hexagonal BaO4Sn3 in P-62c, No. 190 by DFT-PBEsol → θD^el 236.4 K
orthorhombic Br4Fr3K in Cmmm, No. 65, -3% uniaxial strain along [010] by DFT-PBEsol (remark: doubtful) → mh* (harmonic average over directions) 1.017 m₀
trigonal CdGeO5Sc2 in P3m1, No. 156 by HSE06+BSE → optical reflectivity at a wavelength of 589 nm 20.16 %, n(589 nm) 2.630
orthorhombic Al2CuIr in Cmme, No. 67, at 3 GPa by DFT-PBEsol → theoretical energy band gap 0.00 eV
orthorhombic Pb3Se4 in Pbam, No. 55 by DFT-PBEsol (remark: doubtful: it relaxed to a cell whose proportions differ from the given one's by over 8%) → optical reflectivity at a wavelength of 589 nm 41.84 %, n(589 nm) 4.222, 589 nm extinction coefficient 1.331, n(193 nm) 0.913, 193 nm extinction coefficient 1.817
A15 GeV3 by HISS → theoretical energy band gap 0.00 eV; vs lab value: band gap 0 eV (a metal, no gap)
cubic AlHfNiPd in F-43m, No. 216 by DFT (LDA) → density of states N(E) averaged over approximately EF ± 0.2 eV 0.643 states/eV per atom, Fermi velocity averaged over the Fermi surface 4.205 10⁵ m/s, total-energy difference E − E_P-3m1 42.75 meV/atom
orthorhombic CrFe2Si3 in Cmmm, No. 65 by PET-OMat-S (machine-learned potential) → shear modulus (VRH average) 61.95 GPa, polycrystalline Young's modulus (Hill) 162.7 GPa, isotropic Poisson ratio (VRH) 0.313, longitudinal wave velocity of the polycrystalline aggregate 6.645 km/s, S-wave velocity of the polycrystalline material 3.467 km/s, θD^el 487.2 K
tetragonal CrRh6Sn in P4/mmm, No. 123 by PET-OMat-S (machine-learned potential) → enthalpy of formation -0.21 eV atom⁻¹
Cr3Pt2Pd5 in P4/mmm by PET-OMat-S (machine-learned potential) → volume per atom 14.2 Å^3/atom
epsilon-InSe in P-6m2, +3.6% uniaxial strain along [11-20], other dimensions held by mBEEF → theoretical energy band gap 0.69 eV; vs lab value: unstrained InSe (P-6m2): band gap 1.31 eV (4 K, near-band-edge photoluminescence peak)
tetragonal AlMg8 in I4/mmm, No. 139 by mBEEF → density of states N(E) averaged over approximately EF ± 0.2 eV 0.354 states/eV per atom
orthorhombic AgMo in Pmma, No. 51 by WC → density of states N(E) averaged over approximately EF ± 0.2 eV 0.849 states/eV per atom, Fermi velocity averaged over the Fermi surface 3.748 10⁵ m/s
orthorhombic AlCaGaPd5 in Fmm2, No. 42 by MS2 → theoretical energy band gap 0.00 eV
orthorhombic Al2Co3Ir2Pt in Pmmm, No. 47, -0.5% biaxial strain in the (001) plane by DFT (r2SCAN) → net magnetization 0.82 μ_B/atom
MgSn3 in Pm-3m by LDA (VWN) → theoretical energy band gap 0.00 eV